DFT results

formula; symmetry; functional; result; measured
CaV4O8; #12; r²SCAN+U; transport spin polarization 100 %; -
MgFeGa4O8; #8; r²SCAN+U shifted to the HSE06 gap; "calculated offset of the absorption onset above the band gap 2.67 eV; optical absorption edge at 10 μm⁻¹ (direct transitions only) 4.75 eV; linear absorption coefficient (direct transitions, 589 nm) 0.13 per μm; photovoltaic efficiency limit of a 0.5 μm film from direct optical transitions 2.9 %"; -
ZrIr5P; #123; DFT-r2SCAN; "imaginary part of the interband dielectric function at 0.5 eV 52; imaginary part of the interband dielectric function at 0.75 eV 58; imaginary part of the interband dielectric function at 1 eV 40; imaginary part of the interband dielectric function at 1.25 eV 27; imaginary part of the interband dielectric function at 1.5 eV 26; imaginary part of the interband dielectric function at 2 eV 17"; -
Cs2AgVCl6; #12; r²SCAN+U+rVV10; electron m* (∥ b) 10 m_e; -
Zr3SnN2; #194; DFT-r2SCAN; "mean Bader basin volume V_Bader of Zr 13.7 Å^3; mean Bader basin volume V_Bader of Sn 26.5 Å^3; mean Bader basin volume V_Bader of N 12.5 Å^3"; -
Bi3CrSe6; P21/m; r²SCAN+rVV10 shifted to the HSE06 gap; "principal refractive index at 589 nm (31° from a) 4.24; refractive index at 16° from [001] at a wavelength of 589 nm 4.57; b-axis refractive index at 589 nm 4.61"; -
La2CoIr4P3; P-4m2; DFT-r2SCAN; net magnetization 0.25 Bohr magnetons per atom; -
C10H12Cu2N10O2; #14; r²SCAN+rVV10; "principal component of the electric field gradient at the copper site -10.7 ×10²¹ V/m²; η of the EFG at Cu 0.49; magnitude of e²qQ/h at the Cu site 56.9 MHz; highest ν_NQR(Cu) 29.6 MHz; principal component of the electric field gradient at the oxygen site 10.8 ×10²¹ V/m²; η of the EFG at O 0.47"; -
CeBr3Cl; #12; r²SCAN+rVV10 shifted to the HSE06 gap; "calculated offset of the absorption onset above the band gap 0.07 eV; optical absorption edge at 10 μm⁻¹ (direct transitions only) 2.12 eV; linear absorption coefficient (direct transitions, 589 nm) 9.0 per μm; photovoltaic efficiency limit of a 0.5 μm film from direct optical transitions 22.6 %"; -
Y3Ni8Ga; #160; DFT-r2SCAN; "d_NN(Ni–Ni) 2.43 angstrom; closest Ni–Ga contact distance 2.66 angstrom; closest Y–Ni contact distance 2.77 angstrom"; -
Mg3CrAu12; #123; DFT-r2SCAN; "ρλ along the worst axis 12.1 ×10⁻¹⁶ Ω m²; transport spin polarization -2 %"; -
Sr2PtSi3; #191; DFT-r2SCAN; N(E_F) with SOC 0.39 per eV per atom; -
Sc12NiIn3; #123; DFT-r2SCAN; "average partial charge on scandium by Bader partitioning 0.89 e; average partial charge on nickel by Bader partitioning -2.76 e; average partial charge on indium by Bader partitioning -2.41 e"; -
LuB12H12; #15; DFT-r2SCAN; "mean Bader basin volume V_Bader of Lu 18.6 Å^3; mean Bader basin volume V_Bader of B 6.7 Å^3; mean Bader basin volume V_Bader of H 10.6 Å^3"; -
AgGaGe2Se6; Cc; r²SCAN+rVV10 shifted to the HSE06 gap; "long-wavelength refractive index 2.61; optical permittivity ε_opt 6.79; optical constant n at 589 nm 2.88; optical birefringence (λ → ∞) 0.037; birefringence at a wavelength of 589 nm 0.078; optical absorption edge at 1 μm⁻¹ (direct transitions only) 2.22 eV"; AgGaGe2Se6 (Fdd2): size of the birefringence 0.114 (at 1064.2 nm, difference of principal indices)
Tl2ZnSe4; I-4; DFT-HSE06; "calculated smallest direct gap 1.00 eV; calculated E_gap with SO coupling 0.86 eV; calculated spin-orbit-corrected direct band-gap energy 0.86 eV"; -